1. FeMoSi2 (space group P21): DFT-PBEsol ΔE_f -0.44 eV atom⁻¹
2. Be3La2As2P2 (space group Amm2): SCAN (remark: doubtful: it includes the strain energy of another functional's geometry) ΔE_f -0.77 eV atom⁻¹
3. AlNi (space group C2/m): vdW-DF-C09 (remark: doubtful: it includes the strain energy of another functional's geometry) ΔE_f -0.45 eV atom⁻¹ [expt.: AlNi (CsCl type, Pm-3m): formation enthalpy = -28.3 kcal/mol (298 K)]
4. CaAgP (space group P-62m): DFT (LDA) ΔE_f -0.86 eV atom⁻¹
5. Bi3SbS2Te2Se2 (space group Cm): rev-vdW-DF2 ΔE_f -0.34 eV atom⁻¹
6. NbSe2 (space group P63/mmc): r2SCAN+rVV10 ΔE_f -0.97 eV atom⁻¹
7. In5P4As (space group Imm2): DFT-r2SCAN (remark: doubtful: it includes the strain energy of another functional's geometry) ΔE_f -0.37 eV atom⁻¹
8. MgCd3Se2Te2 (space group P3m1): SevenNet-0 (machine-learned potential) ΔE_f -0.69 eV atom⁻¹
9. ZrTiSi2 (space group P21/m): PET-MAD-S 1.6 (machine-learned potential) ΔE_f -0.87 eV atom⁻¹
10. Sc2AlInN4 (space group Pmmm): MACE-MPA-0+D3(BJ) (machine-learned potential) ΔE_f -1.28 eV atom⁻¹
11. Y2TaNbO8 (space group C2): LAK (remark: doubtful: it includes the strain energy of another functional's geometry) ΔE_f -3.56 eV atom⁻¹
12. LiAlH4 (space group P-43m): PET-MAD-S 1.6 (machine-learned potential) ΔE_f -0.11 eV atom⁻¹ [expt.: LiAlH4 (P21/c): formation enthalpy = -118.9 kJ/mol]
13. B1 AgCl: DFT-r2SCAN (remark: doubtful: it includes the strain energy of another functional's geometry) ΔE_f -0.62 eV atom⁻¹ [expt.: formation enthalpy = -127.07 kJ/mol (cerargyrite, 298 K)]
14. Ga4AlAsPSb3 (space group P1): DFT-PBE ΔE_f -0.23 eV atom⁻¹
15. α-quartz SiO2 (space group P3221): DFT-PBEsol (remark: doubtful: it includes the strain energy of another functional's geometry) ΔE_f -2.88 eV atom⁻¹ [expt.: formation enthalpy = -910.94 kJ/mol, or -3.1471 eV/atom (alpha quartz)]
16. HfSnGe2O8 (space group I-4m2): MS2 (remark: doubtful: it includes the strain energy of another functional's geometry) ΔE_f -2.10 eV atom⁻¹
17. AsN (space group Cmc21), ultrathin sheet, 1 ML: rev-vdW-DF2 (remark: doubtful) ΔE_f 0.35 eV atom⁻¹
18. HfWO5 (space group Pmc21): DFT-r2SCAN ΔE_f -2.65 eV atom⁻¹
19. Mg3CdZn2O6 (space group P3m1): PBE+D3(BJ) (remark: doubtful: it includes the strain energy of another functional's geometry) ΔE_f -2.04 eV atom⁻¹
20. In2SeS (space group R3m): r2SCAN+D3(BJ) (remark: doubtful: it includes the strain energy of another functional's geometry) ΔE_f -0.71 eV atom⁻¹
21. CdAs2O6 (space group P-31m): MACE-MPA-0 (machine-learned potential) ΔE_f -1.42 eV atom⁻¹
22. HfZr2TiO8 (space group I-42m): DFT-PBE ΔE_f -3.35 eV atom⁻¹
23. Cs2PbSnCl6 (space group P4/m): DFT-PBEsol ΔE_f -1.52 eV atom⁻¹
24. Cd3ZnTe2Se2 (space group Amm2): DFT-r2SCAN ΔE_f -0.64 eV atom⁻¹
25. YScTa2O8 (space group P2): DFT-PBE (remark: doubtful: it includes the strain energy of another functional's geometry) ΔE_f -3.28 eV atom⁻¹
26. Ta2NbTe6 (space group Cm): DFT-PBE ΔE_f -0.40 eV atom⁻¹
27. TaMoS4 (space group Pmmn): DFT (LDA) ΔE_f -1.26 eV atom⁻¹
28. Cs4GaB3Se12 (space group P1): SevenNet-0 (machine-learned potential) ΔE_f -0.65 eV atom⁻¹
29. CsRb4Ca2As3 (space group I4/mmm): optB88-vdW (remark: doubtful: it includes the strain energy of another functional's geometry) ΔE_f -0.65 eV atom⁻¹
30. K8SnPbI12 (space group P2/m): DFT-PBEsol ΔE_f -1.37 eV atom⁻¹
31. Sn3SiGe4 (space group P3m1): PET-OMat-S (machine-learned potential) ΔE_f 0.11 eV atom⁻¹
32. In6Ga2P6AsSb (space group Cm): MACE-MPA-0 (machine-learned potential) ΔE_f -0.24 eV atom⁻¹